{"formula": "SrAl2Ge2", "sg": "Pnma", "xc": "r²SCAN", "volume [A^3/atom]": 23}
{"formula": "CaGe2O5", "sg": "Pbam", "xc": "r2SCANh", "volume [A^3/atom]": 11, "experiment": "CaGe2O5 (P1): volume = 11.28 Å³/atom (diffraction)"}
{"formula": "LiVO3", "sg": "R3c", "xc": "HSEsol", "volume [A^3/atom]": 9}
{"formula": "CsRbTlAsTe3", "sg": "P213", "xc": "r2SCAN+rVV10", "volume [A^3/atom]": 41}
{"formula": "CaPt2Be2", "sg": "I4/mmm", "xc": "r²SCAN", "volume [A^3/atom]": 16}
{"formula": "ZnGa12As2Se13", "sg": "Cm", "xc": "r²SCAN", "volume [A^3/atom]": 25}
{"formula": "SrIr2As2", "sg": "I4/mmm", "xc": "r²SCAN", "volume [A^3/atom]": 20}
{"formula": "Sc4SbSeBr4", "sg": "P3m1", "xc": "r²SCAN", "volume [A^3/atom]": 27}